{"compound": "PrCdTl intermetallic", "space_group": "P6₃/mmc", "method": "r²SCAN", "remark": "has imaginary modes; without LO-TO splitting", "highest Γ-point phonon frequency [cm⁻¹]": 142}
{"compound": "CoP3", "space_group": "Im-3", "method": "r²SCAN", "remark": "without LO-TO splitting", "highest Γ-point phonon frequency [cm⁻¹]": 487}
{"compound": "MnBAsO", "space_group": "Pmc2₁", "method": "r²SCAN", "remark": "has imaginary modes; without LO-TO splitting", "highest Γ-point phonon frequency [cm⁻¹]": 1146}
{"compound": "LiMg₄Os₂H₁₃ (lithium magnesium osmium hydride)", "space_group": "P6₃/mmc", "method": "r²SCAN", "remark": "without LO-TO splitting", "highest Γ-point phonon frequency [cm⁻¹]": 2121}
{"compound": "Ag₂Zn₃F₈ (silver zinc fluoride)", "space_group": "C2/m", "method": "r²SCAN", "remark": "without LO-TO splitting", "highest Γ-point phonon frequency [cm⁻¹]": 442}
{"compound": "SrTiSi₃O₉", "space_group": "P-6c2", "method": "r²SCAN", "remark": "without LO-TO splitting", "highest Γ-point phonon frequency [cm⁻¹]": 1130}
{"compound": "paulmooreite (Pb₂As₂O₅)", "method": "r²SCAN", "remark": "without LO-TO splitting", "highest Γ-point phonon frequency [cm⁻¹]": 759}
{"compound": "molybdenum(VI) oxide", "space_group": "P4/nmm", "lab value": "MoO3 (Pnma): highest zone-centre phonon 1000 cm⁻¹ (298 K, b_u Mo-O1 stretch, infrared spectroscopy)", "method": "r²SCAN", "remark": "has imaginary modes; without LO-TO splitting", "highest Γ-point phonon frequency [cm⁻¹]": 1005}
{"compound": "Bi2FePd3O8", "space_group": "P-1", "method": "r²SCAN+U", "remark": "without LO-TO splitting", "highest Γ-point phonon frequency [cm⁻¹]": 636}
{"compound": "Na₆MnS₄ (sodium manganese sulfide)", "space_group": "P6₃mc", "method": "r²SCAN", "remark": "without LO-TO splitting", "highest Γ-point phonon frequency [cm⁻¹]": 307}
{"compound": "alpha-zinc pyrovanadate", "method": "r²SCAN", "remark": "without LO-TO splitting", "highest Γ-point phonon frequency [cm⁻¹]": 979}
{"compound": "RhAsO₄", "space_group": "I4₁md", "method": "r²SCAN", "remark": "without LO-TO splitting", "highest Γ-point phonon frequency [cm⁻¹]": 852}
{"compound": "Ba₂Zn₂Bi₂O (barium zinc bismuth oxide)", "space_group": "P6₃/mmc", "method": "r²SCAN+rVV10", "remark": "without LO-TO splitting", "highest Γ-point phonon frequency [cm⁻¹]": 530}
{"compound": "Ba₃SnSb₂O₉", "space_group": "P-3m1", "method": "r²SCAN", "remark": "has imaginary modes; without LO-TO splitting", "highest Γ-point phonon frequency [cm⁻¹]": 541}
{"compound": "Ag₅InF₈ (silver indium fluoride)", "space_group": "C2/m", "method": "r²SCAN", "remark": "has imaginary modes; without LO-TO splitting", "highest Γ-point phonon frequency [cm⁻¹]": 463}
{"compound": "Ba₂GeSe₂S₂", "space_group": "P2₁/m", "method": "r²SCAN+rVV10", "remark": "has imaginary modes; without LO-TO splitting", "highest Γ-point phonon frequency [cm⁻¹]": 385}
{"compound": "Y₃RuO₇ (yttrium ruthenium oxide)", "space_group": "Amm2", "method": "r²SCAN", "remark": "without LO-TO splitting", "highest Γ-point phonon frequency [cm⁻¹]": 816}
{"compound": "blödite (Na₂Mg(SO₄)₂·4H₂O)", "method": "r²SCAN", "remark": "without LO-TO splitting", "highest Γ-point phonon frequency [cm⁻¹]": 3537}
{"compound": "ferrous oxide", "space_group": "C2/m", "lab value": "FeO (rock salt, Fm-3m): highest zone-centre phonon 320 cm⁻¹ (inelastic neutron scattering)", "method": "PBEsol+U", "remark": "without LO-TO splitting", "highest Γ-point phonon frequency [cm⁻¹]": 390}
{"compound": "FeGaRuO₆ (iron gallium ruthenium oxide)", "space_group": "P-31c", "method": "r²SCAN+U", "remark": "without LO-TO splitting", "highest Γ-point phonon frequency [cm⁻¹]": 715}
{"compound": "SrYBO₄", "space_group": "P2₁/m", "method": "r²SCAN", "remark": "without LO-TO splitting", "highest Γ-point phonon frequency [cm⁻¹]": 959}
{"compound": "sodium trititanate", "space_group": "P2₁/m", "method": "r²SCAN", "remark": "without LO-TO splitting", "highest Γ-point phonon frequency [cm⁻¹]": 910}
{"compound": "PbSb2O6-type SrSb2O6", "space_group": "P-31m", "method": "r²SCAN", "remark": "without LO-TO splitting", "highest Γ-point phonon frequency [cm⁻¹]": 666}
{"compound": "CaNb₃O₆ (calcium niobium oxide)", "space_group": "Immm", "method": "r²SCAN", "remark": "without LO-TO splitting", "highest Γ-point phonon frequency [cm⁻¹]": 666}
{"compound": "BaMgVF₆ (barium magnesium vanadium fluoride)", "space_group": "P-31c", "method": "r²SCAN+U", "remark": "without LO-TO splitting", "highest Γ-point phonon frequency [cm⁻¹]": 524}
{"compound": "MgSn(SO₄)₂", "space_group": "C2/m", "method": "r²SCAN", "remark": "has imaginary modes; without LO-TO splitting", "highest Γ-point phonon frequency [cm⁻¹]": 1257}
{"compound": "K3Ta3Si2O13", "space_group": "P-62m", "method": "r²SCAN", "remark": "without LO-TO splitting", "highest Γ-point phonon frequency [cm⁻¹]": 1077}
{"compound": "Mg₂Si₂AsP₃", "space_group": "C2", "method": "r²SCAN", "remark": "without LO-TO splitting", "highest Γ-point phonon frequency [cm⁻¹]": 475}
{"compound": "lanthanum dioxymonocyanamide", "space_group": "P-3m1", "method": "r²SCAN", "remark": "without LO-TO splitting", "highest Γ-point phonon frequency [cm⁻¹]": 2095}
{"compound": "CsCl-type AuZn", "method": "r²SCAN", "remark": "without LO-TO splitting", "highest Γ-point phonon frequency [cm⁻¹]": 136}
{"compound": "CaLaNS", "space_group": "R3m", "method": "r²SCAN", "remark": "without LO-TO splitting", "highest Γ-point phonon frequency [cm⁻¹]": 399}
{"compound": "C10H22MgO2", "space_group": "C2/c", "method": "r²SCAN+rVV10", "remark": "without LO-TO splitting", "highest Γ-point phonon frequency [cm⁻¹]": 3119}